vdW-DF-cx predicts that a (111)-oriented slab of PdAu3 (about 9 Å thick) has a workfunction of 5.45 eV.
r2SCAN meta-GGA predicts that the (001) face of marcasite iron ditelluride (3.8 Å film) (remark: doubtful) has a workfunction of 4.73 eV.
PW91 predicts that a (11-20) film of TiS (about 11 Å thick, with O for the outermost S) has a workfunction of 3.08 eV.
DFT (PBE) gives the (11-20) face of rhombohedral IrCo (R-3m) (5.2 Å film) a workfunction of 4.56 eV.
PBEsol+D3(BJ) predicts that an atomically thin sheet of rhombohedral Zn2NCl (R3m) (2 layers) (remark: doubtful: the k-mesh, or the interpolation on it, may be too coarse) has a workfunction of 3.83 eV.
DFT (PBE) gives the (100) face of orthorhombic NbMo (Cmmm) (6.5 Å film) a workfunction of 3.73 eV.
DFT (PBE) predicts that the (110) face of L10 AuCu (P4/mmm) (4.0 Å film) has a workfunction of 5.01 eV.
r2SCAN meta-GGA gives the (010) surface of HfTa2NbC4 (C2/m) (7.9 Å film) a workfunction of 3.70 eV.
DFT (PBEsol) predicts that the (010) face of monoclinic Ta3NbC4 (C2/m) (6.3 Å film) has a workfunction of 4.24 eV.
DFT (PBE) predicts that a (11-20) film of Bi (about 12 Å thick, with Sn for the outermost Bi) has a workfunction of 3.96 eV.
vdW-DF-C09 predicts that the (110) face of tetragonal Mn2PdNi (P4/mmm) (8.1 Å film) has a workfunction of 4.40 eV.
DFT (PBEsol) gives a (100) film of TiIrO4 (about 10 Å thick ({110} on the underlying tetragonal axes), with Se for the outermost O) a workfunction of 5.82 eV.
DFT (PBEsol) gives the (11-20) face of delafossite PtCoO2 (7.0 Å film) a workfunction of 4.62 eV.
DFT (PBE) gives the (11-20) face of hexagonal nickel nitride (9.2 Å film) a workfunction of 4.54 eV.
DFT (PBE) predicts that the (10-10) face of δ′-niobium nitride (5.2 Å film) has a workfunction of 3.53 eV. In the lab, NbN (phase not stated) shows a work function of 3.92 eV.
DFT (PBEsol) gives the (110) face of face-centered cubic platinum (4.2 Å film) a workfunction of 5.44 eV. In the lab, the (110) surface of Pt (Fm-3m) shows a work function of 5.4 eV ((110) face).